Ba2HfS4 (I4/mmm, #139) by HSE -> atomic volume 27.3 Å³/atom
WPtCu (P4/nmm, #129), (110) in-plane biaxial strain of -2% by GGA-PBEsol -> atomic volume 13.8 Å³/atom
Rb2AsBr5 (I4mm, #107) by r²SCAN -> atomic volume 36.9 Å³/atom
YAu5 (F-43m, #216) by GGA-PBEsol -> atomic volume 18.9 Å³/atom
Cs3Au2I (Immm, #71) by HSE -> atomic volume 54.8 Å³/atom
BaPt2As (I-42d, #122), [110] axis strained uniaxially by -1% by DFT-LDA -> atomic volume 26.3 Å³/atom
Ba4SiGeS4Se4 (Pm, #6) by vdW-DF2 -> atomic volume 31.6 Å³/atom
Cs2HfF6 (P-3m1, #164) by MACE-MPA-0 (machine-learned potential) -> atomic volume 21.1 Å³/atom [experiment: volume = 19.65 Å³/atom (diffraction)]
ZrS2 (P6_3mc, #186) by DFT-LDA -> atomic volume 21.6 Å³/atom
Ta4W3 (P6/mmm, #191) by GGA-PBEsol -> atomic volume 17.4 Å³/atom
CdMnSn (P4/nmm, #129) by rVV10 (remark: not the ground state) -> atomic volume 21.4 Å³/atom
B2NP (P3m1, #156) by optB88-vdW -> atomic volume 9.1 Å³/atom
MgZnSe2 (P-4m2, #115), (001) in-plane biaxial strain of +0.75% by mBEEF -> atomic volume 24.9 Å³/atom
Ti2TaMoNb2C6 (C2, #5), (001) in-plane biaxial strain of -1.5% by GGA-PBEsol -> atomic volume 10.3 Å³/atom
NaMoIn2F6 (Fm-3m) by HSE -> atomic volume 16.4 Å³/atom
MoGeSi (I4mm, #107) by HSE -> atomic volume 14.0 Å³/atom
Sr4Te3 (R-3m, #166), under 2 GPa by r²SCAN+rVV10 -> atomic volume 38.3 Å³/atom
ZnSiSe3 (R-3, #148) by r²SCAN+D3(BJ) -> atomic volume 21.3 Å³/atom
K2H2Te (C2/c, #15) by r²SCAN -> atomic volume 27.5 Å³/atom
Y2ZnIn (Fm-3m, #225), (110) in-plane biaxial strain of +1% by HSE -> atomic volume 25.3 Å³/atom
LiAl2 (Fm-3m, #225) by HSE12+SOC -> atomic volume 17.4 Å³/atom
Al2NP (Pmc2_1, #26), under 12 GPa by PET-OMAD-S (machine-learned potential) -> atomic volume 13.6 Å³/atom
W (P6/mmm) by mBEEF -> atomic volume 15.8 Å³/atom [experiment: W (Im-3m): volume = 15.85 Å³/atom (298 K, diffraction)]
Sr3SeTe2 (C2/m, #12) by vdW-DF-cx -> atomic volume 34.2 Å³/atom